DFT results

NbBaO3 in Pm-3m, external pressure of 20 GPa
functional: DFT-PBEsol
volume per atom: 12 Å³ per atom
observed: NbBaO3 (Pm-3m) at ambient pressure: volume 13.18 Å³/atom (diffraction)

Mn3ZnO7 in R-3
functional: DFT-PBE
magnetization M: 0.8 Bohr magnetons per atom

GeSi2O6 in C222, external pressure of 9 GPa
functional: DFT (LDA)
me*: 0.93 m_0

MgCaH4 in P2_1/m
functional: HSE06@PBE
calculated smallest valence-to-conduction band gap at the same k-point: 4.266 eV

Sc3B4N7 in Cm, external pressure of 2 GPa
functional: LAK
hole effective mass (harmonic mean over directions): 0.976 m_0

FePt (iron platinum) in R-3m, NM calculation
functional: DFT (r2SCAN)
remark: doubtful: it includes the strain energy of another functional's geometry
energy relative to the ferromagnetically initialized state: 1395 meV per Fe atom

ZnSiN2 in R-3m
functional: DFT (LDA)
volume per atom: 8 Å³ per atom

ordered W0.75Mo0.25SeTe in Pm
functional: r2SCAN+rVV10
remark: doubtful: it includes the strain energy of another functional's geometry
E_form: -0.4 eV/atom

Ga2ScYO6 in P2_1/c, biaxial ε∥ = -2%, (001) plane
functional: SevenNet-0 (machine-learned potential)
volume per atom: 12 Å³ per atom

NbWS3Se in P3m1
functional: PBE+D3(BJ)
volume per atom: 19 Å³ per atom

KTaO3 (potassium tantalate) in Pm-3m, uniaxially strained by -4.5% along [111], zero transverse strain
functional: DFT-PBE
calculated energy band gap: 2.1 eV
observed: unstrained KTaO3 (Pm-3m): band gap 3.42 eV

MnAuCs2F6 in Fm-3m
functional: DFT (r2SCAN)
largest local magnetic moment (spin contribution): 4.140 μ_B

ZrW2TaS8 in Pmm2
functional: GFN1-xTB (tight binding)
remark: without LO-TO splitting
top zone-centre optical mode: 401 1/cm

CoAsP in P2_1
functional: GW (G₀W₀@PBE)
calculated smallest valence-to-conduction band gap at the same k-point: 0.913 eV

MoSiC2 in P3m1, P3m1 order with 38% unlike pairs
functional: PET-MAD-S 1.6 (machine-learned potential)
C44: 60.29 GPa
ω_max(Γ) of the simulation cell: 811.6 1/cm
E_rel (reference: P3m1 ordering, 25% unlike pairs): 68.78 meV/atom

GeBiInTe4 in P2
functional: DFT (LDA)
volume per atom: 32 Å³ per atom

ZrGeSi2O8 in C2
functional: DFT-PBEsol
lattice parameter along the a axis: 7.427 Å
length of lattice vector b: 7.396 Å
lattice constant c: 7.379 Å
ρ: 2.852 g/cm³
avg. NN distance rNN: 1.673 Å
lattice parameter β (conventional cell): 91.05 degrees

VBr2 (vanadium(II) bromide) in P-3m1
functional: DFT (LDA)
remark: not the ground state
Voigt–Reuss–Hill shear modulus: 16.01 GPa
Young's modulus E in the Hill approximation: 40.79 GPa
C11: 82.18 GPa
C12: 24.24 GPa
C13: 14.85 GPa
C33: 31.38 GPa

InZn2Li2Sb in R3m
functional: MACE-MPA-0 (machine-learned potential)
volume per atom: 21 Å³ per atom

WCrO6 in P4/mmm
functional: DFT-PBE
spin polarization around the Fermi energy: -37.98 %

TiZr2Hf3N6 in C2/m, +3.6% strain applied along the [001] axis
functional: DFT-PBE
density of states within about 0.4 eV of the Fermi energy: 0.326 states/eV per atom

2H-lead iodide, biaxial ε∥ = -0.75%, (0001) plane
functional: PBE+D3(BJ)
remark: without LO-TO splitting
top zone-centre optical mode: 113 1/cm
observed: PbI2 (P-3m1): highest zone-centre phonon 93.97 cm⁻¹ (film, Raman spectroscopy)

ordered InAs0.5Sb0.5 in R-3m, biaxial ε∥ = +2%, (10-10) plane
functional: PET-OMAD-S (machine-learned potential)
strain energy: 3.807 meV/atom
mean in-plane normal stress in the tension-positive convention: 1.221 GPa

BiGaNi2 in Pmn2_1, biaxial ε∥ = +1.6%, (001) plane
functional: DFT-PBE
lattice parameter along the a axis: 4.112 Å
length of lattice vector b: 6.328 Å
lattice constant c: 5.093 Å
ρ: 9.926 g/cm³
avg. NN distance rNN: 2.544 Å
shortest Ni nearest-neighbour distance: 2.461 Å

Co6V7B2C6 in P6/m
functional: DFT-PBE
lattice parameter along the a axis: 9.125 Å
lattice constant c: 2.831 Å

CuCo2AlO4 in C2/m, +1.5% biaxial strain in the (001) plane, other dimensions held
functional: PET-OMAD-S (machine-learned potential)
strain energy: 6.724 meV/atom
mean in-plane normal stress in the tension-positive convention: 7.099 GPa

InCu2ScO4 in P-3m1
functional: DFT (LDA)
remark: without LO-TO splitting
top zone-centre optical mode: 764 1/cm

KNbO3 in Pm-3m
functional: SevenNet-l3i5 (machine-learned potential)
volume per atom: 13 Å³ per atom
observed: KNbO3 (P4mm): volume 12.98 Å³/atom (diffraction)

InCo6BiN2 in P4/mmm
functional: DFT-PBE
magnetization M: 0.6 Bohr magnetons per atom

layered α-lithium aluminate, +1.5% biaxial strain in (0001), no Poisson relaxation
functional: DFT-PBEsol
ε(0): 12

BiNbLi2O6 in R-3
functional: HSE06@PBE
calculated smallest valence-to-conduction band gap at the same k-point: 2.814 eV

ordered K1.5Na0.5CrO4 in P-3m1, uniaxially strained by -3% along [0001], zero transverse strain
functional: DFT-PBE
strain energy: 3.877 meV/atom
axial stress under uniaxial loading (tensile positive): -2.325 GPa